1. orthorhombic TaNb2P3 (Immm, orthorhombic), 3 GPa: GGA-PBEsol volume 15.6 Å³/atom
2. tetragonal ordered Sr0.2Ca0.8Ag (P4/mmm, tetragonal): GGA-PBEsol volume 25.0 Å³/atom
3. rhombohedral RbLi2YCl6 (R-3, rhombohedral): r²SCAN volume 29.1 Å³/atom
4. Zn2SnSiBi4 (I-4): PET-OMAD-S (machine-learned potential) volume 32.0 Å³/atom
5. orthorhombic MgVO3 (Cmcm, orthorhombic): SevenNet-0 (machine-learned potential) volume 14.5 Å³/atom; vs experimental value: MgVO3 (Cmmm): volume = 13.88 Å³/atom (diffraction)
6. WAs2 (C2/m), +2.4% biaxial strain in the (100) plane: PET-MAD-S 1.6 (machine-learned potential) volume 17.7 Å³/atom
7. tetragonal MgScAl6 (P4/mmm, tetragonal), -0.5% (001) biaxial strain: PET-OMAD-S (machine-learned potential) volume 17.1 Å³/atom
8. tetragonal Ni3P2 (P-4m2, tetragonal): r²SCAN volume 12.0 Å³/atom
9. tetragonal Fe7Co5MnNi (P4mm, tetragonal): GGA-PBEsol volume 10.9 Å³/atom
10. monoclinic C18H12 (C2/c, monoclinic), 2 GPa: r²SCAN+D3(BJ) volume 8.3 Å³/atom; vs experimental value: C18H12 (C2/c) at ambient pressure: volume = 9.49 Å³/atom (125 K, diffraction)
11. tetragonal Nb4AlSn (I422, tetragonal): DFT-LDA volume 17.7 Å³/atom
12. cubic TiCu3 (Pm-3m, cubic): HISS (remark: doubtful) volume 13.9 Å³/atom
13. AgAlO2 (Pna21), +1.5% uniaxial strain along [010]: r²SCAN volume 12.8 Å³/atom; vs experimental value: unstrained AgAlO2 (Pna21): volume = 12.73 Å³/atom (diffraction)
14. ullmannite-type IrBiSe, uniaxially strained by -1.6% along [111]: HSE volume 20.8 Å³/atom
15. tetragonal SrCu (I4/mmm, tetragonal): vdW-DF-cx volume 30.5 Å³/atom
16. Mg2ScCrO6 (C2/m): GGA-PBEsol volume 10.2 Å³/atom
17. rhombohedral CdS (R3m, rhombohedral), uniaxially strained by -3% along [1-100]: Stillinger-Weber (force field) volume 24.4 Å³/atom; vs experimental value: unstrained CdS (F-43m): volume = 24.81 Å³/atom (diffraction)
18. H4MnP3NS6 (R3): HSE volume 18.1 Å³/atom
19. hexagonal RuAl3 (P63/mmc, hexagonal): HSE volume 15.1 Å³/atom
20. tetragonal LiYO2 (P4/nmm, tetragonal): GGA-PBEsol volume 12.2 Å³/atom; vs experimental value: LiYO2 (P21/c): volume = 12.87 Å³/atom (diffraction)
21. tetragonal MgB2O4 (I4/m, tetragonal): B3LYP volume 10.1 Å³/atom
22. Y2Mo2O7 pyrochlore, 10 GPa: r²SCAN volume 11.8 Å³/atom; vs experimental value: Y2Mo2O7 (Fd-3m) at ambient pressure: volume = 12.17 Å³/atom (diffraction)
23. RbScGaF7 (Immm): r²SCAN volume 13.5 Å³/atom
24. Zr4VC4 (I4/m): GGA-PBEsol volume 13.2 Å³/atom
25. monoclinic SnFBr (P21/m, monoclinic): rVV10 volume 26.0 Å³/atom
26. trigonal WTiSi2C4 (P3m1, trigonal), P3m1-ordered, unlike-pair fraction 40%: r²SCAN volume 11.7 Å³/atom
27. rhombohedral VSn2S6 (R-3, rhombohedral): r²SCAN+D3(BJ) volume 21.3 Å³/atom
28. rocksalt InP: BLYP volume 23.6 Å³/atom; vs experimental value: InP (F-43m): volume = 25.41 Å³/atom (diffraction)
29. Ru3Pt2Ag (Cm): GGA-PBEsol volume 14.4 Å³/atom
30. orthorhombic Li2HgGeS2Se2 (Fmm2, orthorhombic): r²SCAN volume 22.9 Å³/atom
31. cubic CaTiSe3 (Pm-3m, cubic): r²SCAN volume 24.6 Å³/atom
32. trigonal VNb2TiN4 (P3m1, trigonal): MACE-MPA-0 (machine-learned potential) volume 10.1 Å³/atom